PBEsol run on Nb5BaO8 [P4/m, no. 83], neutral niobium vacancy (4-fold site), 28 atoms/cell finished: mean density of states in a window of roughly ±0.4 eV centred on EF = 0.246 states/eV per atom
r2SCAN run on HfPt6Ag [P4/mmm] finished: mean density of states in a window of roughly ±0.4 eV centred on EF = 0.747 states/eV per atom
r2SCAN run on MoHfTi2C4(010) [C2/m, no. 12], t_film = 7.7 Å finished: mean density of states in a window of roughly ±0.2 eV centred on EF = 0.363 states/eV per atom
r2SCAN run on Ag2Pd7(10-11) [P-31m, no. 162], t_film = 10.6 Å finished: γ_surf = 1.64 J/m^2
r2SCAN+SOC run on PtY2Te(11-20) [R-3m, no. 166], t_film = 10.2 Å (remark: doubtful: it includes the strain energy of another functional's geometry) finished: γ_surf = 1.02 J/m^2
optB88-vdW run on Ti4C2AsSe [P-6m2, no. 187], neutral titanium vacancy (site 2 of 2), 32 atoms/cell finished: mean density of states in a window of roughly ±0.4 eV centred on EF = 0.500 states/eV per atom
HISS run on CoO8Cl2 [R-3, no. 148], isolated sheet, thickness of 2 layers finished: magnetization M = 0.27 μ_B/atom
PBEsol+DMFT run on Mn8N [Fm-3m] finished: maximum dynamically screened moment of a d shell in the paramagnetic state = 3.651 μ_B, largest instantaneous d-electron local moment = 3.785 μ_B
r2SCAN run on monoclinic TiNi finished: a-axis length = 2.907 Å, lattice parameter b = 3.973 Å, c lattice constant = 4.901 Å, ρ_calc = 6.543 g cm⁻³, average nearest-neighbor distance = 2.518 Å, conventional-cell β = 107.1 ° [lab value: a = 2.898, b = 4.108, c = 4.646 Å (on the paper's own axes), density = 6.45 g/cm³ (martensite, typical value for wire)]
PBEsol run on NdScO3 [Pnma], (100) surface, 5.7 Å film finished: largest atomic spin magnetic moment = 2.841 μ_B
PBEsol run on PtIrSi [F-43m, no. 216] finished: mean density of states in a window of roughly ±0.4 eV centred on EF = 0.292 states/eV per atom
TASK run on Al2SrTe4(100) [I422, no. 97], t_film = 4.1 Å finished: electron affinity χ = 2.08 eV